Computed values

We ran rSCAN on Mo3N6TaW2 (P3m1) ((11-20) plane strained biaxially by +1.5%, remaining dimensions unchanged) and found that its density of states within about 0.4 eV of the Fermi level is 0.678 states/eV per atom.
We ran HSE06@PBE on AlB2Ga3N6 (Amm2) (at 1 GPa) and found that its calculated smallest direct gap is 3.350 eV.
When ordered Ga0.25Al0.75N (P3m1) (uniaxial strain ∥ [0001]: +0.8%) is calculated with DFT (PBEsol), the volume is 10.9 Å³ per atom.
When SnHfO4 (F-43m) is calculated with r²SCAN+D3(BJ)-ATM, the volume is 29.3 Å³ per atom.
We ran DFT-LDA on O5WZr (I4mm) (at 2.5 GPa) and found that its calculated smallest direct gap is 1.347 eV.
When NiAs-type chromium antimonide (initialized in the P63/mmc phase) is calculated with PW91, the magnetic moment is 1.40 μB per atom.
When AgCu2Ni3Sn2 (Pmm2) ((001)-plane biaxial strain: +2.4%) is calculated with DFT (PBE), the volume is 14.8 Å³ per atom.
When AuAgSn3 (C2) (+4.5% uniaxial strain along [100], other dimensions held) is calculated with DFT (r2SCAN) (remark: doubtful), the energy relative to the unstrained cell is 11.24 meV/atom.
When NbO6Pb2Sn (P4/mmm) is calculated with DFT (PBE), the volume is 14.3 Å³ per atom.
When CsKBr2 (R-3m) (at 2 GPa) is calculated with DFT (PBEsol), the elastic constant C33 is 29.51 GPa, the elastic constant C44 is 18.05 GPa, the Poisson's ratio (Hill average) is 0.348, the longitudinal speed of sound in a polycrystal is 2.982 km/s, the transverse speed of sound in a polycrystal is 1.440 km/s and the elastic Debye temperature is 145.4 K.
When BaAl2TiO6 (P21/m) is calculated with MACE-MPA-0 (machine-learned potential) (remark: without LO-TO splitting), the highest zone-center phonon is 824 cm⁻¹.
We ran DFT (r2SCAN) on NbO10Ta2V (Pm) ((001) plane strained biaxially by -2.4%, remaining dimensions unchanged) and found that its mean distance to the nearest neighbour is 1.828 Å, its shortest distance from V to its first shell of neighbours is 1.605 Å and its longest distance from V to its first shell of neighbours is 2.022 Å.
We ran DFT (PBE) on an ultrathin sheet of Se3TeVW (remark: doubtful) and found that its work function is 5.36 eV.
We ran GFN1-xTB (tight binding) on SnGeSi6 (Cm) (Cm order with 50% unlike pairs) and found that its energy relative to the P-42m order is 13.95 meV/atom.
We ran DFT (PBE) on Ti4CN3 (P4/mmm) (-2% uniaxial strain along [001]) and found that its density of states within about 0.2 eV of the Fermi level is 0.388 states/eV per atom, its energy relative to the unstrained cell is 6.392 meV/atom and its uniaxial stress, positive in tension is -11.00 GPa.
We ran DFT (PBE) on ordered In0.75Ga0.25As (P-43m) and found that its formation energy is -0.25 eV per atom.
We ran rev-vdW-DF2 on MoTiTe4 (P-3m1) (on the lattice of HfTiTe4) and found that its density of states within about 0.2 eV of the Fermi level is 0.588 states/eV per atom.
We ran PET-OMAD-S (machine-learned potential) on Al2CS (R3m) (+2% uniaxial strain along [11-20]) and found that its lowest optical phonon at the zone centre (negative if imaginary) is 139.9 cm⁻¹.
When CeO4PdSr (I4mm) (lattice parameters set to SrCeNiO4 values) is calculated with DFT (PBE), the mean distance to the nearest neighbour is 2.070 Å and the mean distance from the Pd site to its 5 nearest neighbours is 2.016 Å.
When CaHfLa2Zn4 (R-3m) (uniaxial strain ∥ [0001]: -1%) is calculated with SCAN, the calculated band gap is 0.00 eV.
When SnO (tin monoxide) (Pmn21) (shear strain of +2.25% between the [001] and [100] directions) is calculated with PBE+D3(BJ), the calculated smallest direct gap is 1.864 eV. Measurements on unstrained SnO (P4/nmm) find a smallest direct gap of 2.5 eV.
When Heusler Co2FeIn is calculated with DFT (r2SCAN) (remark: doubtful: it includes the strain energy of another functional's geometry), the formation energy is 0.02 eV per atom.
We ran PBE+U on LiNaO6V2 (C2/c) and found that its magnetic moment is 0.00 μB per atom.
We ran DFT-LDA on CoNi2Si6 (Immm) ((001)-plane biaxial strain: -1.6%) and found that its calculated band gap is 0.00 eV.
When C3Hf4N4Zr3 (I4mm) (uniaxial strain ∥ [100]: +1%) is calculated with PET-MAD-S 1.6 (machine-learned potential), the energy relative to the unstrained cell is 1.202 meV/atom and the uniaxial stress, positive in tension is 3.216 GPa.
When MnNi6Pt (Pmm2) is calculated with DFT-LDA, the magnetic moment is 0.86 μB per atom.
When dhcp palladium ((0001)-plane biaxial strain: +2%) is calculated with MEAM (force field), the energy relative to the unstrained cell is 9.680 meV/atom and the mean in-plane stress, positive in tension is 4.919 GPa.
When ordered Mg0.5Zn0.5O (R-3m) (uniaxial strain ∥ [0001]: +3%) is calculated with DFT (PBE), the lattice constant a is 3.023 Å, the lattice constant c is 15.26 Å, the density is 5.020 g/cm³, the mean distance to the nearest neighbour is 2.146 Å, the shortest distance from Mg to its first shell of neighbours is 2.133 Å and the longest distance from Mg to its first shell of neighbours is 2.133 Å.
When B2GeO6Pb (R-3) is calculated with MACE-MPA-0 (machine-learned potential), the elastic constant C44 is 40.16 GPa, the Poisson's ratio (Hill average) is 0.304, the longitudinal speed of sound in a polycrystal is 5.747 km/s, the transverse speed of sound in a polycrystal is 3.051 km/s and the elastic Debye temperature is 451.5 K.
When willemite-II Si3N4 (I-43d) is calculated with DFT-LDA, the calculated smallest direct gap is 4.064 eV. Measurements on Si3N4 (cubic spinel, Fd-3m) find a band gap of 4.8 eV (powder, soft X-ray absorption and emission spectroscopy).
When S (sulfur) (P3221) ((0001)-plane biaxial strain: +1.5%) is calculated with rev-vdW-DF2, the hole mass (harmonic mean over directions) is 1.605 m_e, the energy relative to the unstrained cell is 0.572 meV/atom and the mean in-plane stress, positive in tension is 0.347 GPa.
We ran EAM (force field) on Ag3Cu11Ni2 (P3m1) and found that its bulk modulus is 118 GPa.